- Pb2ZnWO6 in I4/m, No. 87: HSE06 calculated band gap 3.47 eV
- Zn2Ga3AlO8 in R-3m, No. 166, applied [1-100]–[0001] shear of +3.6%: LDA (remark: doubtful) m_h* (harmonic average over directions) 1.900 mₑ
- Sn6SiGe3 in Imm2, No. 44, at p = 1 GPa: r²SCAN cell volume per atom 29.2 Å3/atom
- Mn7Ga2O6 in C2/m, No. 12: PBEsol DOS near E_F (about ±0.4 eV) 0.475 states/eV per atom, near-E_F spin polarization -24.25 %, max. atomic spin moment m_s 3.143 μ_B
- Ta4TiNbFe2 in P4/mmm, No. 123: LDA (remark: doubtful: it includes the strain energy of another functional's geometry) formation energy from the elements -0.10 eV per atom
- TiSn3S7Se in R3m, No. 160, +1% [0001] uniaxial strain: PBEsol calculated band gap 0.32 eV
- Ge2As2Te5 in P-3m1, No. 164, +1% [0001] uniaxial strain: B3LYP calculated minimum vertical band gap 1.131 eV
- Xe in Fm-3m, No. 225, at p = 4 GPa: TASK conduction-band effective mass 0.45 mₑ
- CsO2Cl in Cmcm: r²SCAN conduction-band effective mass 0.79 mₑ
- UFeGa in P-62m, No. 189, +1.6% [0001] uniaxial strain: r²SCAN (remark: doubtful) DOS near E_F (about ±0.2 eV) 1.250 states/eV per atom, near-E_F spin polarization 48.36 %, max. atomic spin moment m_s 2.070 μ_B
- LiGaSe2 in Ibam, No. 72: rev-vdW-DF2 conduction-band effective mass 0.38 mₑ
- Na2MgSiS4 in I-42m, No. 121: PBEsol formation energy from the elements -1.12 eV per atom
- Zr5TaGe4 in P4/m, -1% biaxial strain in the (001) plane: r²SCAN lattice parameter a 7.012 Å, c lattice constant 3.804 Å, mass per unit volume 8.233 g cm⁻³, ⟨d_NN⟩ 2.668 Å, shortest bond length from Zr to its first coordination sphere 2.733 Å, longest Zr–neighbour distance in the first coordination sphere 2.895 Å
- AgCNSe in Pnnm, No. 58: HSE12 calculated minimum vertical band gap 3.471 eV
- InGa3P2Sb2 in Cmm2, No. 35, with the lattice vectors of InAl3P2Sb2: PBEsol calculated band gap 0.00 eV
- BeCdHgTe3 in P3m1: MACE-MPA-0 (machine-learned potential) lowest zone-center optical phonon frequency (negative if imaginary) 22.70 1/cm
- Y6AsBi3Sb2 in C2, No. 5, +3% [100] uniaxial strain: PET-OMAD-S (machine-learned potential) cell volume per atom 28.9 Å3/atom
- Ba3SnS4 in P4/mmm, No. 123: r²SCAN formation energy from the elements -1.89 eV per atom
- Li4Cu3 in I4/mmm, No. 139: r²SCAN cell volume per atom 14.0 Å3/atom
- MoMn3Pd12 in P4/mmm, No. 123: SevenNet-0 (machine-learned potential) compression modulus 125 GPa
- CrTe2 in Pnnm, No. 58, -1% (001) biaxial strain: HSE06 (remark: not the ground state) net spin moment 0.00 μB per atom [expt.: unstrained CrTe2 (P-3m1): saturation moment per atom = 0.5667 μB]
- Ga4BPAs4 in Imm2, No. 44: HSE06 calculated minimum vertical band gap 1.020 eV
- Fe5Pt2 in C2/m, No. 12, with the lattice vectors of Fe5Co2: PBEsol+DMFT largest paramagnetic-state d-shell local moment at long times 1.996 μ_B, largest instantaneous d-shell magnetic moment 2.422 μ_B
- PbGe2Si5 in Pmm2, +2.4% uniaxial strain along [001]: PBEsol cell volume per atom 22.9 Å3/atom
- HfTi2Pt4Sb4 in Aem2, No. 39: HSE06 calculated band gap 1.36 eV
- Ge2H6O2S in Cmcm, No. 63: r²SCAN+D3(BJ)-ATM m_h* (harmonic average over directions) 1.467 mₑ
- BaZnGa2Ge in I-4m2, No. 119: PBEsol cell volume per atom 21.5 Å3/atom
- Mn6B2Si in Immm, -0.8% biaxial strain in the (100) plane: r²SCAN longest Mn–neighbour distance in the first coordination sphere 2.677 Å, lattice strain Δd/d_0 of the (100) planes 0.616 %
- MgZrNi2 in P42/mmc, No. 131: PET-OMat-S (machine-learned potential) aggregate shear-wave velocity V_S 2.447 km s⁻¹, Debye temperature Θ_D from the average sound velocity 327.2 K
- NbCo4Al in F-43m: r²SCAN DOS near E_F (about ±0.2 eV) 1.169 states/eV per atom, Hill-averaged shear modulus G_H 99.49 GPa, VRH-averaged elastic modulus E 262.2 GPa, C11 349.7 GPa, C12 184.7 GPa, C44 112.8 GPa
- Ru3RhCo6 in P3m1, No. 156: PBEsol+DMFT largest paramagnetic-state d-shell local moment at long times 0.823 μ_B, largest instantaneous d-shell magnetic moment 1.660 μ_B, m*/m_band 1.923
- Zr3TaSe8 in C2/m: rev-vdW-DF2 DOS near E_F (about ±0.4 eV) 0.333 states/eV per atom